Computed values

crystal; symmetry; system; functional; remark; me* [m0]; observed
Ba3Ti2SnO9; Cmmm; +2.4% uniaxial strain along [100], other dimensions held; DFT (r2SCAN); -; 2.18; -
AlBN2; P3m1; -; DFT (r2SCAN); -; 0.49; -
AlB3As4; P-43m; -; GFN1-xTB (tight binding); doubtful: the gap is so narrow that the bands may be inverted; 0.15; -
Be3Cd4SeTe6; Cm; -; PBE+D3; -; 0.14; -
SnLa2TiO6; R-3; -; DFT-LDA; doubtful; 0.89; -
SrTiO3; P63/mmc; -; DFT (r2SCAN); -; 0.69; SrTiO3 (Pm-3m): electron mass = 1.5 mₑ (a cyclotron mass, at a low temperature, by quantum oscillations, on electron-doped single crystals)
Pb3Si3N8; R3; -; DFT (PBEsol); doubtful: the gap is so narrow that the bands may be inverted; 0.13; -
scheelite-type silver(I) perrhenate; -; +3.6% equibiaxial strain in (100); DFT (r2SCAN); -; 1.16; -
CaGe2O5; P-1; uniaxial strain ∥ [010]: -1.5%; DFT (PBE); -; 0.34; -
Sc5AlN6; P31m; lattice parameters set to Ga5AlN6 values; DFT (PBE); -; 1.02; -
silicon(IV) oxide; Cc; uniaxial strain ∥ [010]: +1%; DFT (PBE); -; 0.56; SiO2 (amorphous): electron mass = 0.5 m_e (film, tunnelling effective mass, thermally grown thin oxide, Fowler-Nordheim tunnelling)
MgSc2GeO6; P21/c; -; DFT (r2SCAN); -; 1.77; -
GaCrO3; R3c; -; DFT (r2SCAN); -; 1.70; -
Sn4S2SeTe; Pm; -; DFT-LDA; -; 0.23; -
LaYAl2O6; P-3m1; -; SCAN; -; 0.40; -
w-boron nitride; P63mc; +2.4% [1-100] uniaxial strain, lateral dimensions fixed; DFT (PBEsol); -; 0.42; -
cerussite (PbCO3); Pnma; on the lattice of CaCO3; DFT (PBE); -; 0.47; -
TiPtS4; P2/m; -; DFT (PBE); doubtful; 1.47; -
alpha-Hg2MoO4; C2/c; +1.6% uniaxial strain along [001]; DFT-LDA; -; 0.55; -
HfZrSeS3O2; -; nanosheet, both in-plane lattice constants changed by +2%; DFT-LDA; -; 0.72; -
ScSi2NbO8; I-4m2; -; DFT (PBE); -; 2.03; -
BaSrHf2O6; Pmm2; -; DFT (r2SCAN); -; 0.49; -
Sr2TiSnO6; P4/mmm; -; DFT (PBE); doubtful; 0.68; -
WMoO6; Cmm2; uniaxial strain ∥ [001]: -1.5%; DFT (PBE); doubtful; 0.46; -